Computed values

orthorhombic GeSi2N4 in Imma, neutral Si-on-Ge antisite defect (Si_{Ge}), 28-atom supercell
functional: PBE0@PBE
calculated largest E_g near the Fermi energy: 4.105 eV
calculated energy gap between occupied and unoccupied states: 4.105 eV

InAlN2 in I-42d, neutral Al-on-In antisite, 32-atom cell
functional: PW91
calculated largest E_g near the Fermi energy: 1.538 eV
calculated energy gap between occupied and unoccupied states: 1.538 eV
expt.: Al0.5In0.5N (alloy, wurtzite, P63mc): optical gap 2.56 eV (film, sputtered on sapphire, degenerate n-type 10^20-10^21 cm-3, Burstein-Moss shifted)

monoclinic Al5GeH18 in C2, two solute atoms far from each other
functional: rSCAN
calculated largest E_g near the Fermi energy: 1.333 eV
calculated energy gap between occupied and unoccupied states: 1.333 eV

HPbOBr in Pnma, neutral Pb vacancy, 32-atom cell
functional: DFT-r2SCAN
calculated largest E_g near the Fermi energy: 3.203 eV
calculated energy gap between occupied and unoccupied states: 0.557 eV

triclinic ordered Cd0.75Zn0.25S in P1, neutral Li in an interstitial position (Li_{i}), 32-atom supercell
functional: PBE+D3(BJ)
calculated largest E_g near the Fermi energy: 1.169 eV
calculated energy gap between occupied and unoccupied states: 0.000 eV

boron nitride, substitutional C impurity at the N site (C_{N}) in a sheet, 1/16 substitution
functional: PBE0+D4
calculated largest E_g near the Fermi energy: 3.092 eV
calculated energy gap between occupied and unoccupied states: 2.776 eV
cell spin magnetic moment: 1 μ_B
maximum spin magnetic moment on a single atom: 0.239 μ_B

monoclinic CoC2N2S2 in C2/m, neutral missing N atom (v_{N}), 28-atom supercell
functional: DFT-HSE06
remark: doubtful
calculated largest E_g near the Fermi energy: 1.321 eV
calculated energy gap between occupied and unoccupied states: 1.321 eV
cell spin magnetic moment: 5 μ_B
maximum spin magnetic moment on a single atom: 1.782 μ_B
expt.: undoped CoC2N2S2 (C2/m): band gap 3.2 eV (powder, diffuse reflectance)

orthorhombic ordered Ge0.25Si0.75O2 in Immm, substitutional Al impurity at the Si site (Al_{Si}) (site 1 of 2), 1/9 substitution
functional: DFT-PBEsol
calculated largest E_g near the Fermi energy: 3.870 eV
calculated energy gap between occupied and unoccupied states: 0.000 eV

orthorhombic SnTiPb2O6 in Amm2, neutral Sn-on-Pb antisite defect (Sn_{Pb}), 30-atom supercell
functional: HSE03
calculated largest E_g near the Fermi energy: 2.493 eV
calculated energy gap between occupied and unoccupied states: 2.493 eV

SnSe2, Bi substituting for Sn in a sheet, 14.3% Bi
functional: HSE03
calculated largest E_g near the Fermi energy: 0.942 eV
calculated energy gap between occupied and unoccupied states: 0.215 eV
cell spin magnetic moment: 1 μ_B
maximum spin magnetic moment on a single atom: 0.089 μ_B

orthorhombic ordered Ge0.625Si0.375 in Pmm2
functional: DFT-r2SCAN
calculated largest E_g near the Fermi energy: 0.734 eV
calculated energy gap between occupied and unoccupied states: 0.734 eV

thallous oxide, sheet
functional: DFT-HSE06
calculated largest E_g near the Fermi energy: 1.534 eV
calculated energy gap between occupied and unoccupied states: 1.534 eV

monoclinic lithium manganese(III) oxide in P2/c
functional: mBJ
calculated largest E_g near the Fermi energy: 2.479 eV
calculated energy gap between occupied and unoccupied states: 2.479 eV

hexagonal ordered Ge1.5Si1.5N4 in P-6
functional: WC
calculated largest E_g near the Fermi energy: 3.146 eV
calculated energy gap between occupied and unoccupied states: 3.146 eV

kyanite (Al2SiO5) in P-1, neutral missing O atom (v_{O}) (site 9 of 10), 32-atom supercell
functional: DFT-PBEsol
calculated largest E_g near the Fermi energy: 4.055 eV
calculated energy gap between occupied and unoccupied states: 4.055 eV
expt.: undoped Al2SiO5 (kyanite, P-1): band gap 9.4 eV (300 K, normal-incidence specular reflectance)

monoclinic Ga4CaO7 in C2/c
functional: PBE0@PBE
calculated largest E_g near the Fermi energy: 4.930 eV
calculated energy gap between occupied and unoccupied states: 4.930 eV